First-principles data

| crystal | symmetry | case | method | remark | result | experiment |
|---|---|---|---|---|---|---|
| SnGeS2 | - | 2D sheet | PBEsol | - | average in-plane Young's modulus of the sheet 32.77 N/m | - |
| Sn6SSe2Te3 | C2/m | under biaxial strain of -1% in the (001) plane | PET-OMAD-S (machine-learned potential) | - | V/N 27.9 Å3/atom | - |
| zinc-blende AlP | F-43m | +0.8% biaxial strain in the (001) plane | PBE+D3(BJ) | - | directionally averaged hole effective mass (harmonic mean) 0.412 mₑ; E_strain 1.061 meV/atom; mean in-plane normal stress in the tension-positive convention 1.027 GPa | - |
| Pt2GeSi | P21 | - | LDA | doubtful: it includes the strain energy of another functional's geometry | ΔEf -0.41 eV/atom | - |
| MgO | - | under biaxial strain of +2.4% in the (001) plane | rigid-ion Morse (force field) | - | V/N 9.8 Å3/atom | unstrained MgO (Fm-3m): volume = 9.31 Å³/atom (296 K, diffraction) |
| NbSiC2 | R3m | - | r²SCAN | - | calculated E_gap 0.00 eV | - |
| Ba2TiPbO6 | Amm2 | - | r²SCAN+rVV10 | - | electron effective mass 0.45 mₑ | - |
| GaAl2BAs4 | P3m1 | - | PET-MAD-S 1.6 (machine-learned potential) | - | ΔEf -0.28 eV/atom | - |
| Mo3VS4Se4 | P3m1 | - | PBE+D2 | - | magnetic moment 0.07 μB/atom | - |
| GaAl4P5 | Imm2 | in the GaAl4As5 lattice | LDA | - | ⟨dNN⟩ 2.440 Å; ⟨dNN⟩ (P site, 4-fold coordination) 2.442 Å | - |
| PbGeSi2O8 | P3m1 | - | HSE06 | - | calculated smallest valence-to-conduction band gap at the same k-point 2.549 eV | - |
| InScAl2N4 | P-42m | - | r²SCAN | - | ΔEf -1.21 eV/atom | - |
| cubic NbN | - | - | AM05 | - | V/N 10.7 Å3/atom | volume = 10.50 Å³/atom (diffraction) |
| WMoO6 | P4/nmm | under biaxial strain of +1% in the (110) plane, other dimensions fixed | PBEsol | - | ⟨dNN⟩ 1.806 Å; shortest W–neighbor distance in the first coordination shell 1.737 Å; maximum first-shell W–neighbour separation r_max 1.913 Å | - |
| YSc2Al2N5 | R-3m | - | MACE-MPA-0 (machine-learned potential) | - | wavenumber of the lowest-lying optical phonon at the Brillouin zone centre (negative if imaginary) 95.96 1/cm | - |
| InGaAlN3 | P3m1 | - | PET-OMat-S (machine-learned potential) | - | bulk elastic modulus 151 GPa | - |
| TiRuO4 | P-421m | -0.5% biaxial strain in the (100) plane | PBEsol | - | electronic DOS in a window of about ±0.4 eV centered on the Fermi energy 0.486 states/eV per atom; E_strain 0.388 meV/atom; mean in-plane normal stress in the tension-positive convention -1.077 GPa | - |
| CdSn3S3Te | Pmm2 | - | PBEsol | - | V/N 24.7 Å3/atom | - |
| MgHgF4 | Cmmm | +0.8% biaxial strain in the (100) plane | HSE06@PBE | - | calculated smallest valence-to-conduction band gap at the same k-point 4.368 eV | - |
| Cs | Im-3m | under biaxial strain of -1.5% in the (111) plane | PBE+SOC | - | electronic DOS in a window of about ±0.2 eV centered on the Fermi energy 0.926 states/eV per atom; mean Fermi speed 6.706 10⁵ m/s; E_strain 1.270 meV/atom; mean in-plane normal stress in the tension-positive convention -0.200 GPa | - |
| BiSb3Se2Te4 | Imm2 | - | r²SCAN | - | ΔEf 0.02 eV/atom | - |
| Ge2Ti2Te5 | P-3m1 | under biaxial strain of +1.5% in the (11-20) plane | rev-vdW-DF2 | - | V/N 26.5 Å3/atom | - |
| MgHgTe2 | R-3m | - | LDA | doubtful: it includes the strain energy of another functional's geometry | relative energy E_rel (reference: P4/mmm ordering) 63.52 meV/atom | - |
| GdMnPb | P63/mmc | - | PBEsol | not the ground state | magnetic moment 3.55 μB/atom | - |